r2SCAN run on Ca2VO3 in P-3m1, No. 164 finished: largest atomic moment = 2.15 μB, magnetisation = 0.00 T, lead of parallel spins over the best other order = -136 meV per magnetic atom
r2SCAN run on YMg2In3 in Pmmm, No. 47 finished: largest atomic moment = 0.29 μB, magnetisation = 0.04 T, size of the spin polarisation at Fermi level = 5 %
r2SCAN run on Ca3Cu2O5 in Immm finished: largest atomic moment = 0.48 μB, magnetisation = 0.00 T, lead of parallel spins over the best other order = -85 meV per magnetic atom
r2SCAN run on YNi7O12 in Im-3, No. 204 finished: largest atomic moment = 0.92 μB, magnetisation = 0.45 T, size of the spin polarisation at Fermi level = 78 %, lead of parallel spins over the best other order = 7 meV per magnetic atom
r2SCAN run on Ti2Mn3Ge in P63/mmc, No. 194 (remark: the magnetic order is undecided) finished: largest atomic moment = 2.62 μB, magnetisation = 0.14 T, size of the spin polarisation at Fermi level = 29 %
r2SCAN run on NaCd3O4 in Pm-3m, No. 221 (remark: the magnetic order is undecided) finished: largest atomic moment = 0.16 μB, magnetisation = 0.08 T, size of the spin polarisation at Fermi level = 29 %, lead of parallel spins over the best other order = 3 meV per magnetic atom
r2SCAN run on MnGe in P213 finished: largest atomic moment = 3.19 μB, magnetisation = 0.00 T, size of the spin polarisation at Fermi level = 0.00 %, lead of parallel spins over the best other order = -19 meV per magnetic atom; vs expt.: ordered moment 1.83 μB (B20 cubic, for Mn, 10 K, neutron powder diffraction), saturation moment per atom 0.95 μB (B20, in a saturating field, 5 K, approximate; field-induced technical saturation above about 13 T, helimagnet, magnetization curves)
r2SCAN run on Ruddlesden-Popper Ba2RuO4 (remark: the magnetic order is undecided) finished: largest atomic moment = 1.15 μB, magnetisation = 0.22 T, size of the spin polarisation at Fermi level = 92 %, lead of parallel spins over the best other order = 3 meV per magnetic atom
r2SCAN run on Hf2ReMn3 in P63/mmc, No. 194 finished: largest atomic moment = 2.76 μB, magnetisation = 0.00 T, size of the spin polarisation at Fermi level = 0.00 %, lead of parallel spins over the best other order = -119 meV per magnetic atom
r²SCAN+U run on CaLa2Cu2O6 in I4/mmm, No. 139 finished: largest atomic moment = 0.58 μB, magnetisation = 0.00 T, lead of parallel spins over the best other order = -182 meV per magnetic atom
r2SCAN run on V2Cu in P21/m, No. 11 finished: largest atomic moment = 1.02 μB, magnetisation = 0.00 T, size of the spin polarisation at Fermi level = 0.00 %, lead of parallel spins over the best other order = -38 meV per magnetic atom
r²SCAN+U run on garnet-type Co3Al2Si3O12 finished: largest atomic moment = 2.68 μB, magnetisation = 0.00 T, lead of parallel spins over the best other order = -1 meV per magnetic atom
r²SCAN+rVV10 run on LiMn3Cl8 in C2/m, No. 12 (remark: the magnetic order is undecided) finished: largest atomic moment = 4.30 μB, magnetisation = 0.00 T, lead of parallel spins over the best other order = -3 meV per magnetic atom
r²SCAN+U run on MnFeGaO4 in Imma finished: largest atomic moment = 4.05 μB, lead of parallel spins over the best other order = -249 meV per magnetic atom
r2SCAN run on Ce2OsSi3 in Fmmm, No. 69 (remark: the magnetic order is undecided) finished: largest atomic moment = 0.72 μB, magnetisation = 0.00 T, size of the spin polarisation at Fermi level = 0.00 %, lead of parallel spins over the best other order = -3 meV per magnetic atom
r²SCAN+U run on Ni2Co(PO4)2 in P21/c, No. 14 (remark: the magnetic order is undecided) finished: largest atomic moment = 2.63 μB, magnetisation = 0.25 T, lead of parallel spins over the best other order = -5 meV per magnetic atom